compound; symmetry; case; experiment; method; remark; result
tetragonal GePrZr; I4/mmm, tetragonal; -; -; r²SCAN+rVV10; 4f moments left out; "largest atomic magnetic moment 0.55 μ_B; net magnetization 0.25 T; absolute value of the spin polarization at EF 15 %; energy by which FM order is favored over the best competing order 32 meV per magnetic atom"
H₃CO–Si–O–Si(CH₂)–NH₂ surface dimer under +2% strain; -; -; -; VASP (PBE, half hole); -; "O 1s CLS 0.14 eV; Si 2p CLS (right atom) 1.39 eV"
10^18.45 cm⁻³ Be-doped GaAs from growth at 830 °C and anion share 0.4; -; -; -; VASP (PBEsol with hybrid band edges); in holes, at the solubility limit; common logarithm of the doping limit per cubic centimetre 19.88
vacancy-ordered double perovskite Cl₆K₂Pd; Fm-3m, cubic; -; volume = 24.86 Å³/atom (diffraction); r²SCAN+rVV10; -; volume per atom 25 A^3/atom
hexagonal PdSmTl; P-62m, hexagonal; -; -; r2SCAN; 4f moments left out; magnetization M 0.0 μ_B/atom
WSe₂ grown in a hydrogen ambient (10^0 bar, 1100 °C, anion share 0.55) with Nb at a doping level of 10^20.7 cm⁻³; -; -; -; VASP (PBEsol with hybrid band edges); -; "log₁₀ of the hole density in cm⁻³ 20.66; log₁₀ of the solute saturation concentration in cm⁻³ 20.93; dopant chemical potential relative to saturation -0.130 eV"
LaPdGa2; Cmcm; no spin; -; r2SCAN; -; "density 7.74 g cm⁻³; cohesive energy 4.22 eV per atom; DOS(EF) 0.466 per eV per atom"
Pt6B2Bi; R-3m; -; -; r2SCAN; -; magnetization M 0.0 μ_B/atom